Simulation summary

Crystal	Symmetry	Case	Method	Remark	Cell volume per atom [Å^3/atom]	experiment
WNb	Cmme	-	GGA-PBE	-	16.9	-
Al4Cu3Ti7	P4mm	(001) biaxial strain, ε = -1%	EAM (force field)	-	16.2	-
Re2W2SeTe7	P3m1	-	r2SCAN+rVV10	-	25.2	-
gold(I) oxide (Au2O)	Pn-3m	-	PET-MAD-S 1.6 (machine-learned potential)	-	17.6	-
In4Au	Ccce	-	vdW-DF2	-	31.5	-
Ti2NbVO8	Cm	+2% biaxial strain in the (001) plane	PET-OMat-S+D3(BJ) (machine-learned potential)	-	13.1	-
vanadium(III) oxyfluoride (VOF)	R-3	-	LDA	-	10.2	-
moissanite-6H (silicon carbide)	-	(0001) biaxial strain, ε = +2%	MACE-MPA-0 (machine-learned potential)	-	10.9	unstrained SiC (6-layer polytype, P63mc): volume 10.36 Å³/atom (diffraction)
AlCoAg2	Fm-3m	-	GGA-PBE	-	15.2	-
GaInP2	P3m1	(0001) biaxial strain, ε = +3%	vdW-DF	-	26.3	-
HgKCO3F	P-6m2	-	LDA	-	14.0	-
Heusler VMn2Al	Fm-3m	-	LDA	doubtful	11.4	-